First-principles data

When Al2Te3 (space group #9) (at 2 GPa) is calculated with PBEsol, the lowest optical phonon at the zone centre (negative if imaginary) is 40.39 cm⁻¹.

When Ga4AlAs5 (space group #119) is calculated with GFN1-xTB (tight binding), the lowest optical phonon at the zone centre (negative if imaginary) is 49.09 cm⁻¹.

When H5NBr2 (space group Imm2) (at 4 GPa) is calculated with r2SCAN+D3(BJ), the lowest optical phonon at the zone centre (negative if imaginary) is 91.74 cm⁻¹.

When Ba2LaNbO6 (space group #87) (+1.6% [100] uniaxial strain, lateral dimensions fixed) is calculated with r2SCAN, the lowest optical phonon at the zone centre (negative if imaginary) is -62.44 cm⁻¹.

When Al4N2PSb (space group #8) is calculated with r2SCAN, the lowest optical phonon at the zone centre (negative if imaginary) is 81.55 cm⁻¹.

We ran SevenNet-l3i5+D3(BJ) (machine-learned potential) on SICl (space group #1) and found that its lowest optical phonon at the zone centre (negative if imaginary) is 35.95 cm⁻¹.

When OsRuFe2P8 (space group C2/m) (+1% uniaxial strain along [001]) is calculated with PBEsol, the lowest optical phonon at the zone centre (negative if imaginary) is 122.0 cm⁻¹.

When In4N3As (space group #156) is calculated with PET-OMat-S (machine-learned potential), the lowest optical phonon at the zone centre (negative if imaginary) is 37.84 cm⁻¹.

We ran r2SCAN+D3(BJ) on La4AsPI4 (space group C2/m) and found that its lowest optical phonon at the zone centre (negative if imaginary) is 55.35 cm⁻¹.

We ran rVV10 on SnTe2 (space group #164) and found that its lowest optical phonon at the zone centre (negative if imaginary) is 92.23 cm⁻¹.

We ran PBEsol on LaCuGa (space group C2/m) and found that its lowest optical phonon at the zone centre (negative if imaginary) is 61.73 cm⁻¹, its electron-phonon coupling constant λ is 0.731 and its electrons' mean free path at 300 K is 2.560 nm.

We ran HSE06 on Sc2CoPd (space group #123) and found that its lowest optical phonon at the zone centre (negative if imaginary) is 129.3 cm⁻¹.

When SiP (space group #160) is calculated with r2SCAN+rVV10, the lowest optical phonon at the zone centre (negative if imaginary) is 110.7 cm⁻¹.

We ran PET-OMat-S (machine-learned potential) on CoAu2CuSn2 (space group Immm) (+1.5% uniaxial strain along [100], other dimensions held) (remark: not the ground state) and found that its lowest optical phonon at the zone centre (negative if imaginary) is 51.26 cm⁻¹.

When ZnN6 (space group #14) (biaxially strained by +2% in the (001) plane) is calculated with PET-MAD-S 1.6+D3(BJ) (machine-learned potential), the lowest optical phonon at the zone centre (negative if imaginary) is 25.54 cm⁻¹.

When Co4ZrTaSi4 (space group #65) is calculated with PET-MAD-S 1.6 (machine-learned potential), the lowest optical phonon at the zone centre (negative if imaginary) is 76.66 cm⁻¹.

When PbRu2O6 (space group #162) is calculated with GAM, the lowest optical phonon at the zone centre (negative if imaginary) is 58.50 cm⁻¹.

When V6IrAu (space group #200) is calculated with MACE-MPA-0 (machine-learned potential), the lowest optical phonon at the zone centre (negative if imaginary) is 80.97 cm⁻¹.

We ran MACE-MPA-0 (machine-learned potential) on Sc5AlSb6 (space group #146) and found that its lowest optical phonon at the zone centre (negative if imaginary) is 41.59 cm⁻¹.

We ran LDA on Ge2P2Te5 (space group P-3m1) and found that its lowest optical phonon at the zone centre (negative if imaginary) is -74.13 cm⁻¹.

We ran PET-MAD-S 1.6 (machine-learned potential) on A15 Nb3Rh and found that its lowest optical phonon at the zone centre (negative if imaginary) is 118.6 cm⁻¹.

When WNi3In2 (space group #123) is calculated with r2SCAN, the lowest optical phonon at the zone centre (negative if imaginary) is 80.88 cm⁻¹.

When AgPdH3 (space group #194) (in the KPdH3 lattice) is calculated with MACE-MPA-0 (machine-learned potential), the lowest optical phonon at the zone centre (negative if imaginary) is -461.4 cm⁻¹.

When ScMo5 (space group #12) is calculated with SevenNet-0 (machine-learned potential), the lowest optical phonon at the zone centre (negative if imaginary) is 56.38 cm⁻¹.

We ran r2SCAN on alpha-SnS (space group Pnma) (+2.4% biaxial strain in the (010) plane) and found that its lowest optical phonon at the zone centre (negative if imaginary) is 33.49 cm⁻¹, its mean lattice thermal conductivity at 300 K is 2.875 W/(m K) and its mean lattice thermal conductivity at 300 K with a single isotope of each element is 2.964 W/(m K). In experiments on unstrained SnS (Pnma), the thermal conductivity is 1.23 W/(m K) (polycrystal, 295 K, less the electrons' part, laser flash).

We ran HSE06 on CrFeCoPb (space group #216) (remark: doubtful) and found that its lowest optical phonon at the zone centre (negative if imaginary) is 20.38 cm⁻¹.

When CoC2N2S2 (space group #12) (at 2 GPa) is calculated with r2SCAN+rVV10, the lowest optical phonon at the zone centre (negative if imaginary) is 153.7 cm⁻¹.

We ran r2SCAN on Zr2Ti2CoIrSi4 (space group C222) and found that its lowest optical phonon at the zone centre (negative if imaginary) is 95.25 cm⁻¹.

We ran r2SCAN on Re5Ga (space group #65) (biaxially strained by +1.5% in the (100) plane) and found that its lowest optical phonon at the zone centre (negative if imaginary) is 56.93 cm⁻¹.

We ran PBEsol on Hf2Mn3Ga (space group #166) (biaxially strained by +0.5% in the (0001) plane) and found that its lowest optical phonon at the zone centre (negative if imaginary) is 105.8 cm⁻¹.

When Nb2CrMn (space group #225) is calculated with HSE06, the lowest optical phonon at the zone centre (negative if imaginary) is 239.3 cm⁻¹.

When MgNb2S6 (space group #12) is calculated with MACE-MPA-0 (machine-learned potential) (remark: doubtful: it relaxed to a cell whose proportions differ from the given one's by over 8%), the lowest optical phonon at the zone centre (negative if imaginary) is 43.87 cm⁻¹.